Formula  Symmetry  System  Method  Result  lab value
BiN9  R-3  -  r²SCAN+rVV10  calculated bandgap 3.09 eV  -
Sr3Bi2O8  R-3m  -  PBE0  calculated lowest direct band-gap energy E_dir 3.604 eV  -
Ca2Cu5Al2  P4/mmm  -  HSE06  calculated bandgap 0.00 eV  -
MgHgS2  Cm  +1% biaxial strain in the (001) plane  PBEsol  average volume per atom 24.0 A^3/atom  -
Mn4PtPdNi2  Cmmm  pressurized to 10 GPa  vdW-DF-cx  average DOS within approximately ±0.2 eV of the Fermi level 1.367 states/eV per atom; spin polarization near the Fermi level 34.92 %; largest atomic spin magnetic moment 1.609 μB  -
Au2HgSnS2Te2  Fmm2  -  HSE06  calculated lowest direct band-gap energy E_dir 0.227 eV  -
K2CdSnI6  R3  (0001) biaxial strain, ε = +1%  r²SCAN  electron effective mass 0.37 m0  -
Sn5S2Se3  I4/mmm  -  PET-MAD-S 1.6 (machine-learned potential)  average volume per atom 26.4 A^3/atom  -
CoAgCu2  P2/m  -  PBEsol  average DOS within approximately ±0.2 eV of the Fermi level 0.832 states/eV per atom; average Fermi velocity 3.109 10⁵ m/s; spin polarization near the Fermi level -61.39 %; largest atomic spin magnetic moment 1.465 μB  -
ScPtNS  P4/mmm  -  HSE06  calculated bandgap 0.00 eV  -
Ni5CuGe2  R-3m  -  r²SCAN  calculated bandgap 0.00 eV  -
FeBi2F8  C2/m  -  PBEsol+U+SOC  total magnetic moment per atom 0.36 Bohr magnetons per atom  -
Sc3Pd2Ag  P4/mmm  -  PBEsol+DMFT  largest paramagnetic-state d-shell local moment at long times 0.000 μB; instantaneous d-shell moment (maximum over sites) 0.739 μB; quasiparticle mass enhancement 1.004  -
W3MoS8  Imm2  pressurized to 2 GPa  r²SCAN+D3(BJ)  calculated bandgap 0.93 eV  Mo0.25W0.75S2 (alloy, P63/mmc): optical gap 1.9 eV (1 layer, reflectance contrast at room temperature)
Cu3NbSeTe3  R3m  -  r²SCAN  Debye temperature from elastic wave velocities 221.4 K  -
ZrTiNbSb  I4/mmm  -  r²SCAN  calculated bandgap 0.00 eV  -